Calculated properties

1. Hf2CN (Pmmn), (010) surface, 6.9 Å film: DFT-PBE E_surf 1.64 J/m^2
2. SnSi₂ (P3m1), neutral Sn vacancy (site 2 of 2), 24-atom cell: DFT-r2SCAN M_tot per cell 0.001 μ_B, largest single-site spin moment (m_max) 0.000 μ_B
3. Sb2STe2 (P1), Bi substituting for Sb (site 4 of 6), 1 in 12: r²SCAN+rVV10 (remark: doubtful: it includes the strain energy of another functional's geometry) substitution energy -0.29 eV
4. SnGeCSi5 (P1): DFT-r2SCAN lattice constant a 3.753 Å, cell length b 6.564 Å, c-axis lattice parameter 6.568 Å
5. CaGaN (P4/nmm), Hf substituting for Ca, 1 in 8: DFT-PBE (remark: doubtful) substitution energy -1.77 eV
6. orthorhombic Ni₂Si: DFT-PBE E_f -0.55 eV/atom [observed: formation enthalpy = -34.1 kcal/mol (orthorhombic, 298 K)]
7. RbAuI3 (C2/m), (100) surface, 17.6 Å film: DFT-PBEsol ionization energy 4.89 eV
8. B2 ScCu (Pm-3m): AM05 density of states within about 0.4 eV of the Fermi energy 0.820 states/eV per atom
9. NbW₄ (I4/mmm), neutral W vacancy (next to 8 W), 25-atom cell, W-rich: PET-OMAD-S (machine-learned potential) defect formation energy 3.88 eV
10. HfTiN₂ (P6̄m2), W-for-Ti substitution, 1 in 9: DFT-PBE density of states within about 0.4 eV of the Fermi energy 0.299 states/eV per atom
11. Ge₆SiC (P3m1), In-for-Ge substitution (site 3 of 6), 1 in 24: MACE-MPA-0 (machine-learned potential) substitution energy 0.94 eV
12. WMoSe3Te (P3m1), Nb substituting for W, 1 in 4: r²SCAN+D3(BJ) (remark: doubtful: the moment doesn't fit the electron count, so bands are partly filled on this k-mesh) M_tot per cell 0.625 μ_B, largest single-site spin moment (m_max) 0.099 μ_B
13. Y₃Ga₂InN₆ (Cm): MACE-MPA-0 (machine-learned potential) volume per atom 13.1 Å³/atom
14. h-MgO (P6₃/mmc): rSCAN (remark: doubtful: it includes the strain energy of another functional's geometry) E_f -2.99 eV/atom [observed: MgO (Fm-3m): formation enthalpy = -601.7 kJ/mol (298 K, Kubaschewski thermochemical tables)]
15. Pt₂S₂SeTe (P3m1): PBE+D3(BJ) E_f -0.36 eV/atom
16. InAlN₂ (Cm), neutral In vacancy, under +1% of biaxial strain in the (10-10) plane (on the ordered crystal's own axes), 32-atom cell, from the pure elements: DFT-PBEsol defect formation energy 6.04 eV
17. NiO (R3̄m), Cd-for-Ni substitution, 1 in 14: DFT-PBEsol lattice constant a 2.951 Å, c-axis lattice parameter 7.189 Å, average distance from the dopant site to its 6 nearest neighbors 2.245 Å, relative variation of the volume per atom 3.384 %
18. rock-salt ScN (Fm-3m), (001) surface, 4.5 Å film: WC CBM depth below vacuum 2.94 eV
19. GaAl₂PAs₂ (P3m1), (112̄0) face, 7.9 Å film: HSE06@PBE computed electronic band gap 1.79 eV
20. Hf₃W₃C₅ (Cm), neutral W on the Hf site (site 2 of 2), 33-atom cell: DFT-PBE density of states within about 0.4 eV of the Fermi energy 0.362 states/eV per atom
21. 3R-CuRhO₂, under +3% of biaxial strain in the (0001) plane: DFT-PBEsol lattice constant a 3.163 Å, c-axis lattice parameter 16.55 Å [observed: unstrained CuRhO2 (R-3m): a = 3.08, c = 17.09 Å]
22. HfTi₃Si₂Ge₂ (Fmmm): DFT-PBEsol density of states within about 0.4 eV of the Fermi energy 0.638 states/eV per atom
23. alpha-PbO (P4/nmm), two-dimensional structure, 4 layers: rev-vdW-DF2 average nearest-neighbour interatomic distance 2.339 Å, thickness d from the bottommost to the topmost atom 17.90 Å, average layer-to-layer distance 5.164 Å
24. In₂YAlN₄ (P3m1), neutral Al vacancy, under +1.5% of biaxial strain in the (0001) plane (on the ordered crystal's own axes), 32-atom cell: DFT-PBE average displacement of first-nearest-neighbor atoms away from the defect site 0.188 Å, maximum change in position of a host atom 0.427 Å
25. Ga₂AlN₃ (P3m1), C-for-N substitution (next to 4 Ga), under +4.5% of biaxial strain in the (0001) plane ({111} on the underlying cubic axes), 1 in 12: DFT-PBEsol lattice constant a 3.294 Å, c-axis lattice parameter 7.619 Å, average distance from the dopant site to its 4 nearest neighbors 1.994 Å, relative variation of the volume per atom 0.480 %
26. HfO₂, (010) surface slab, about 8 Å thick: DFT-PBEsol CBM depth below vacuum 1.76 eV
27. PbTiBr6 (R3), sheet, 2 layers: DFT-PBEsol (remark: doubtful) CBM depth below vacuum 5.46 eV
28. TiNb₂Al₉ (C2/m): DFT-PBEsol volume per atom 15.6 Å³/atom
29. WMoSi4 (Cmme), (110) surface, 7.8 Å film: WC (remark: doubtful: it includes the strain energy of another functional's geometry) E_surf 2.82 J/m^2
30. Rb2O (R-3m): DFT-PBE volume per atom 34.7 Å³/atom [observed: Rb2O (Fm-3m): volume = 25.52 Å³/atom (diffraction)]
31. TiSn₂S₃Se₃ (R3): SevenNet-0+D3(BJ) (machine-learned potential) lowest zone-centre optic mode frequency (negative when imaginary) 43.28 1/cm
32. rock salt AgCl, (001) face, 16.8 Å film: DFT-PBE CBM depth below vacuum 4.52 eV [observed: AgCl (Fm-3m): electron affinity = 3 eV]